Cu5AuSi [R-3m] by r2SCAN -> volume per atom 13.2 Å3/atom
wurtzite MgS [P63mc] by PBE -> volume per atom 23.1 Å3/atom [measured: MgS (Fm-3m): volume = 17.61 Å³/atom (diffraction)]
ScAl2BC [P63/mmc] by r2SCAN -> volume per atom 13.5 Å3/atom
Mn3Cr2O8 [P-1] by r2SCAN -> volume per atom 10.7 Å3/atom
NaBe4As3 [R-3m] by PBE -> volume per atom 16.2 Å3/atom
SrSi2 [P-3m1], no spin by r2SCAN -> volume per atom 23.5 Å3/atom [measured: SrSi2 (P4332): volume = 23.26 Å³/atom (diffraction)]
CsC2N3 (cesium dicyanamide) [R3], spin polarization neglected by r2SCAN -> volume per atom 15.6 Å3/atom
CaGa2Se4 (calcium selenogallate) [Cc] by r²SCAN+D3 -> volume per atom 25.2 Å3/atom [measured: CaGa2Se4 (Fddd): volume = 25.00 Å³/atom (diffraction)]
BaSc2OF6 [Cmmm] by r2SCAN -> volume per atom 14.0 Å3/atom
Li2MnCl4 [Imma] by r2SCAN -> volume per atom 20.5 Å3/atom
LuNbCS [R3m] by PBE -> volume per atom 15.0 Å3/atom
MgNbCo2 [Fm-3m] by r2SCAN -> volume per atom 13.9 Å3/atom